TaNb5P6 in Imm2 (-2.4% biaxial strain in the (010) plane) was studied in PET-OMAD-S (machine-learned potential), where its E_strained − E_unstrained equals 15.84 meV/atom and its mean in-plane stress σ∥ (positive = tensile) equals -7.088 GPa. TaNO in C2/m (+3% biaxial strain in the (001) plane, other dimensions held) was studied in DFT (PBEsol), where its average nearest-neighbor distance equals 1.970 Å, its d_min(Ta–first shell) equals 1.922 Å and its longest Ta–X distance (X = first-shell neighbor) equals 2.461 Å. Within DFT (PBEsol), GaAlO3 in #161 (-1% uniaxial strain along [1-100]) is found to have a V/N of 9.1 Å3/atom. ordered Sn0.5Ge0.5O2 in #31 (+1.5% uniaxial strain along [100]) was studied in revPBE+D3, where its electron effective mass m* equals 0.16 m_0. calcite-type ScBO3 in R-3c was studied in DFT (PBEsol), where its second-order elastic constant C33 equals 203.3 GPa, its second-order elastic constant C44 equals 78.05 GPa, its νH equals 0.297, its polycrystalline longitudinal elastic wave velocity vl equals 8.999 km s⁻¹, its polycrystalline shear wave velocity equals 4.833 km s⁻¹ and its Debye temperature ΘD from the average sound velocity equals 746.4 K. GeO2 in I-4m2 (+2% biaxial strain in the (100) plane) was studied in PET-MAD-S 1.6 (machine-learned potential), where its V/N equals 17.4 Å3/atom. As measured, unstrained GeO2 (P42/mnm) has a volume of 9.22 Å³/atom (diffraction). ordered AlAs0.5Sb0.5 in #160 (-2% biaxial strain in the (11-20) plane) was studied in DFT (PBE), where its strain along the (11-20) plane normal equals 1.304 %. zinc-blende InSb in F-43m (+3% biaxial strain in the (001) plane) was studied in PET-OMat-S (machine-learned potential) (remark: without LO-TO splitting), where its highest phonon wavenumber at q = 0 (without LO–TO splitting) equals 157 cm⁻¹. Experimentally, unstrained InSb (zinc blende, F-43m) has a highest zone-centre phonon of 180 cm⁻¹ (Raman spectroscopy). ordered Hf0.8Ti0.2N in #139 was studied in PET-MAD-S 1.6 (machine-learned potential), where its min. optical phonon freq. at Γ (imag. as negative) equals 70.21 cm⁻¹. Within DFT (PBE), ZrVN2 in Pmmm (+1.12% shear strain between [001] and [010]) is found to have an average DOS within approximately ±0.4 eV of the Fermi level of 0.371 states/eV per atom, a highest spin moment of any atom of 1.761 Bohr magnetons, an E_strained − E_unstrained of 0.544 meV/atom and a τ of 1.423 GPa. Ge2SnN4 in #160 was studied in rev-vdW-DF2 (remark: doubtful), where its direction-averaged hole mass mh (harmonic mean) equals 1.169 m_0. CuInSe2 in #156 was studied in DFT (PBE) (remark: without LO-TO splitting), where its highest phonon wavenumber at q = 0 (without LO–TO splitting) equals 211 cm⁻¹. Measurements on CuInSe2 (I-42d) find a highest zone-centre phonon of 212 cm⁻¹ (unpolarised far-infrared reflectivity). Within PET-OMat-S (machine-learned potential), VNiCu in Imm2 (-1.5% uniaxial strain along [001]) is found to have a V/N of 11.7 Å3/atom. Within DFT (LDA), W3MoSe8 in Pmm2 is found to have a direction-averaged hole mass mh (harmonic mean) of 0.815 m_0. Within DFT (r2SCAN), ScSb2S4I in #123 is found to have a V/N of 31.7 Å3/atom. Within PET-MAD-S 1.6 (machine-learned potential), wurtzite ZnSe (remark: without LO-TO splitting) is found to have a highest phonon wavenumber at q = 0 (without LO–TO splitting) of 208 cm⁻¹. Experiment gives ZnSe (zinc blende, F-43m) a highest zone-centre phonon of 205 cm⁻¹ (powder, 300 K, Raman scattering).